DFT results

Pt7Ru2 [#162] by DFT-LDA -> volume 14.4 Å³/atom
RhCs3ClF5 [#8], on the lattice of Rb3RhClF5 by HSE06 hybrid DFT -> calculated band gap 4.21 eV
Bi4Se3Te3 [R3m] by MACE-MPA-0+D3(BJ) (machine-learned potential) -> formation energy -0.36 eV/atom
InCs2F5 [#123], +1.5% biaxial strain in the (001) plane, other dimensions held by DFT-LDA -> calculated band gap 4.88 eV
S [C2/m] by rev-vdW-DF2 -> volume 21.2 Å³/atom [measured: S (Fddd): volume 25.78 Å³/atom (diffraction)]
FeCoSi [P3m1] by PET-OMat-S (machine-learned potential) -> volume 10.9 Å³/atom
LaLi2SbTe3S [#6] by r2SCAN+D3(BJ)+SOC -> volume 27.9 Å³/atom
LaSeF [#194], +1% biaxial strain in the (0001) plane by DFT (PBEsol) -> strain normal to the (0001) plane -0.816 %
CuAg2SbSe4 [#38] by r2SCAN meta-GGA -> density of states within about 0.4 eV of the Fermi level 0.493 states/eV per atom
Zn5Au [#189] by r2SCAN meta-GGA -> volume 14.5 Å³/atom
Ge2Bi2Se5, ultrathin sheet by r2SCAN meta-GGA (remark: doubtful) -> hole mass (harmonic mean over directions) 1.024 m_e
InCuIrTi [#216], on the lattice of ZrIrCuIn by DFT (PBEsol) -> elastic constant C44 28.08 GPa, Poisson's ratio (Hill average) 0.427, longitudinal speed of sound in a polycrystal 3.660 km/s, transverse speed of sound in a polycrystal 1.302 km/s, elastic Debye temperature 172.6 K
Rh8Ga [I4/mmm] by PET-OMat-S (machine-learned potential) (remark: without LO-TO splitting) -> highest zone-center phonon 209 cm-1
Pt2SnS2Se4 [#156] by HSE06+D3(BJ) -> density of states within about 0.2 eV of the Fermi level 0.050 states/eV per atom
Ga2CS [#115], on the lattice of Al2CS by DFT (PBEsol) (remark: doubtful: the gap is so narrow that the bands may be inverted) -> electron effective mass 0.26 m_e
cubic NbSrO3, +0.8% biaxial strain in the (111) plane by DFT (PBEsol) -> volume 13.1 Å³/atom [measured: unstrained NbSrO3 (Pnma): volume 13.07 Å³/atom (diffraction)]
Hg3Cd3SSe5 [#8] by r2SCAN meta-GGA -> formation energy -0.50 eV/atom
C2H4N2Te2 [P21/c] by G0W0+BSE -> binding energy of the lowest direct exciton 0.585 eV
MoVP2 [#194], on the lattice of MnMoP2 by DFT (PBEsol) -> calculated band gap 0.00 eV
YBaLiICl5 [#1] by PET-OMat-S (machine-learned potential) -> lowest optical phonon at the zone centre (negative if imaginary) 44.57 cm⁻¹
Ag8Fe [#139] by EAM (force field) -> lowest optical phonon at the zone centre (negative if imaginary) 88.52 cm⁻¹
Ag3FrS2 [#164] by DFT (PBEsol) -> volume 30.9 Å³/atom
ordered Sn0.25Ge0.75Te [#47], at 2 GPa by DFT (PBEsol) -> volume 26.2 Å³/atom
CTi2 [P-3m1] by GFN1-xTB (tight binding) -> elastic constant C44 91.03 GPa, Poisson's ratio (Hill average) 0.299